DFT results

## Sr3(BO3)As (P63/mmc)
r²SCAN results
volume: 19.6 Å³/atom

## wurtz-stannite Li2CdSnS4
r²SCAN results
volume: 22.8 Å³/atom
experiment: volume 22.48 Å³/atom (296 K, diffraction)

## monoclinic Ta2O5 (tantalum oxide) (C2/m)
r²SCAN results
volume: 13.8 Å³/atom
experiment: Ta2O5 (Pmmm): volume 12.73 Å³/atom (diffraction)

## tetragonal Ga2HfF6 (gallium hafnium fluoride) (P42/mnm)
r²SCAN results
volume: 19.0 Å³/atom

## tetragonal Sr(PF6)2 (P-4m2)
r2SCAN+rVV10 results
volume: 13.6 Å³/atom

## BaVO3 (P1)
r2SCAN+U results
volume: 13.0 Å³/atom

## tetragonal CeYAsO2 (I4mm)
r²SCAN results
volume: 17.8 Å³/atom

## orthorhombic Ni3P (nickel phosphide) (Cmcm)
r²SCAN results
volume: 10.7 Å³/atom
experiment: Ni3P (I-4): volume 10.98 Å³/atom (diffraction)

## monoclinic Zr(SeO3)2 (P21/c)
r²SCAN results
volume: 15.9 Å³/atom

## MgPt(BO3)2 (R-3)
r²SCAN results
volume: 9.2 Å³/atom

## orthorhombic Cu3TaTe2Se2 (Cmm2)
r2SCAN+rVV10 results
volume: 23.9 Å³/atom

## orthorhombic SrZn(CN2)2 (Cmcm)
r²SCAN results
volume: 14.3 Å³/atom

## beta-AgVO3 (Cm)
r²SCAN results
volume: 12.5 Å³/atom
experiment: AgVO3 (C2/c): volume 14.08 Å³/atom (diffraction)

## triclinic BaSc2(P2O7)2 (P-1)
r²SCAN results
volume: 14.4 Å³/atom

## Y2Se2S (Cmcm)
r²SCAN results
volume: 24.7 Å³/atom

## Lu2Ti2O7 (C2/m)
r²SCAN results
volume: 14.2 Å³/atom

## monoclinic intermetallic Sr2Pd2In (C2/c)
r²SCAN results
volume: 25.7 Å³/atom
experiment: volume 25.54 Å³/atom (diffraction)

## trigonal Li4P2S6 (P-3m1)
r²SCAN results
volume: 17.7 Å³/atom
experiment: Li4P2S6 (P321): volume 17.53 Å³/atom (298 K, diffraction)

## huntite-type NdFe3(BO3)4
r2SCAN+U results
volume: 10.2 Å³/atom
experiment: volume 10.07 Å³/atom (diffraction)

## cubic ScZr6N8 (scandium zirconium nitride) (Fm-3m)
r²SCAN results
volume: 12.5 Å³/atom

## triclinic KMn(SeO4)2 (P-1)
r²SCAN results
volume: 14.8 Å³/atom

## rhombohedral Ti2AlC (titanium aluminum carbide) (R3m)
r²SCAN results
volume: 13.9 Å³/atom

## LuCuS2 (P3m1)
r²SCAN results
volume: 19.4 Å³/atom
experiment: LuCuS2 (Pnma): volume 20.06 Å³/atom (diffraction)

## hexagonal LaP3O9·3H2O (P-6)
r²SCAN results
volume: 10.9 Å³/atom
experiment: volume 10.91 Å³/atom (298 K, diffraction)

## orthorhombic intermetallic Hf2Ga3 (Fdd2)
r²SCAN results
volume: 17.4 Å³/atom
experiment: volume 17.53 Å³/atom (diffraction)

## tetragonal AmOBr (P4/nmm)
r2SCAN+rVV10 results
volume: 20.6 Å³/atom
experiment: volume 20.20 Å³/atom (diffraction)

## triclinic Bi4Nb2O11 (bismuth niobium oxide) (P-1)
r²SCAN results
volume: 14.6 Å³/atom

## elpasolite Cs2NaBiF6 (Fm-3m)
r²SCAN results
volume: 19.2 Å³/atom
experiment: volume 19.40 Å³/atom (diffraction)

## hexagonal Al3BC (P63/mmc)
r²SCAN results
volume: 12.1 Å³/atom

## tetragonal Ca3Fe2O5Cl2 (I4/mmm)
r2SCAN+U+rVV10 results
volume: 14.2 Å³/atom

## Na3UF8 (I4/mmm)
r2SCAN+U results
volume: 13.1 Å³/atom

## Dion–Jacobson perovskite RbSr2Nb3O10
r²SCAN results
volume: 14.7 Å³/atom
experiment: volume 14.48 Å³/atom (diffraction)